First-principles data

Calculations on a (110) slab of Cs$_{2}$PtBr$_{6}$ (about 8 Å thick, with F for the outermost Br) with DFT-HSE06 yield a calculated minimum direct band gap of 2.905 eV.
Calculations on Ag substituting for Mg in Mg3ZnTe4 [P-43m] (1 in 12) with DFT-PBE yield a unit-cell parameter a of 6.420 Å, a ⟨d$_{NN}$⟩ (dopant site, 4-fold coordination) of 2.796 Å and an atomic volume change ΔΩ/Ω$_{0}$ of -0.393 %.
With PBE+D3(BJ)+SOC, we obtain for a two-dimensional structure of 2H beta-GaSe (3 layers) an ionization potential (IP) of 5.29 eV. Measurements on GaSe (P-6m2) find an ionisation energy of 5.4 eV (ultraviolet photoemission in ultrahigh vacuum).
Calculations on C40 VSi2 [P6222] with vdW-DF-C09 yield a mean density of states in a window of roughly ±0.4 eV centred on E$_{F}$ of 0.458 states/eV per atom.